Computed values

HSE06 predicts that scandium disilicide (Cmcm, #63) has a lowest optical phonon at the zone centre (negative if imaginary) of 159.5 cm⁻¹.
HSE06 predicts that the Hf-Rh-Zn-Ga compound Hf3Rh6Zn2Ga (Immm, #71) has a density of states within about 0.4 eV of the Fermi level of 0.338 states/eV per atom.
r2SCAN predicts that matlockite-type BaFBr (P4/nmm, #129) has a lowest optical phonon at the zone centre (negative if imaginary) of 75.83 cm⁻¹, a mean lattice thermal conductivity at 300 K of 2.456 W/(m K), a lattice thermal conductivity across the c axis at 300 K of 2.755 W/(m K), a lattice thermal conductivity along the c axis at 300 K of 1.857 W/(m K) and a mean lattice thermal conductivity at 300 K with a single isotope of each element of 2.473 W/(m K).
r2SCAN predicts that wolframite-type scandium orthoniobate has a shear modulus (Hill average) of 69.20 GPa, a Young's modulus (Hill average) of 183.9 GPa, a Poisson's ratio (Hill average) of 0.329, a longitudinal speed of sound in a polycrystal of 7.539 km/s, a transverse speed of sound in a polycrystal of 3.804 km/s and an elastic Debye temperature of 559.6 K.
SevenNet-0 (machine-learned potential) gives KLiSe (potassium lithium selenide) (P-6m2, #187) a formation energy of -1.18 eV per atom.
LDA predicts that ZrSnTe4 (P2/m) has a volume of 29.8 Å³ per atom.
PBEsol gives thortveitite-type YDS (-1% isotropic strain within the (001) plane) an energy relative to the unstrained cell of 1.681 meV/atom and a mean in-plane stress, positive in tension of -2.093 GPa.
rVV10 predicts that GaBr2I (C2/m, #12) (pressurized to 2 GPa) has a volume of 32.5 Å³ per atom.
r2SCAN+D3(BJ) predicts that ZrV2S3Se3 (P3m1, #156) has a volume of 20.7 Å³ per atom.
HSE06 gives CaZnBi (I4/mmm) (remark: without LO-TO splitting) a highest zone-center phonon frequency of 192 cm⁻¹.
PBEsol predicts that SnGeSi (P3m1, #156) (under biaxial strain of +2% in the (0001) plane, other dimensions fixed) has a density of states within about 0.2 eV of the Fermi level of 0.051 states/eV per atom, an energy relative to the unstrained cell of 9.383 meV/atom and a mean in-plane stress, positive in tension of 2.812 GPa.
PBEsol gives Al4PAs3 (R3m, #160) a theoretical smallest direct gap of 2.000 eV.
rev-vdW-DF2 predicts that molybdenum (Fddd, #70) has a theoretical band gap of 0.00 eV. In experiments on Mo (Im-3m), the band gap is 0 eV (a metal, no gap).
WC predicts that ZrRu2Sn (Fm-3m) has a theoretical band gap of 0.00 eV.
PBEsol predicts that HfZr2O (Cmmm) has a Poisson's ratio (Hill average) of 0.263, a longitudinal speed of sound in a polycrystal of 5.168 km/s, a transverse speed of sound in a polycrystal of 2.930 km/s and an elastic Debye temperature of 377.1 K.
SevenNet-0 (machine-learned potential) predicts that Zr2Ta3Nb3O12 (P1) has a shear modulus (Hill average) of 43.17 GPa, a Young's modulus (Hill average) of 115.1 GPa, a highest zone-centre vibration of the computed cell of 632.9 cm⁻¹, an energy of mixing from ZrNb3O6 and ZrTa3O6 in the R-3 structure of -11.00 meV/atom, a Poisson's ratio (Hill average) of 0.333 and a longitudinal speed of sound in a polycrystal of 4.991 km/s.
HSE06 gives distrontium copper trioxide (Immm, #71) (+2% uniaxial strain parallel to [001]) a density of states within about 0.2 eV of the Fermi level of 0.091 states/eV per atom, an energy relative to the unstrained cell of 2.724 meV/atom and a uniaxial stress, positive in tension of 2.948 GPa.
HSE06+D3(BJ) gives Al2SnSi3O11 (P1, #1) a theoretical smallest direct gap of 4.369 eV.
PBEsol predicts that FrLuO2 (P63/mmc) has a volume of 17.9 Å³ per atom.
PBEsol predicts that Ca3SSe2 (Immm) has a volume of 24.3 Å³ per atom.
PBEsol predicts that Pb5ZnSe6 (lead zinc selenide) (C2/m, #12) has an elastic Debye temperature of 172.6 K.
PBEsol predicts that LiMgHgAs (lithium magnesium mercury arsenide) (F-43m, #216) has a volume of 18.7 Å³ per atom.
MACE-MPA-0 (machine-learned potential) gives Nb2AuC (niobium gold carbide) (R-3m, #166) (+1% isotropic strain within the (10-10) plane) an energy relative to the unstrained cell of 2.016 meV/atom and a mean in-plane stress, positive in tension of 2.109 GPa.
PET-OMAD-S (machine-learned potential) gives scandium sesquitelluride (R-3c, #167) a volume of 29.3 Å³ per atom. Experimentally, Sc2Te3 (Fddd) has a volume of 29.41 Å³/atom (298 K, diffraction).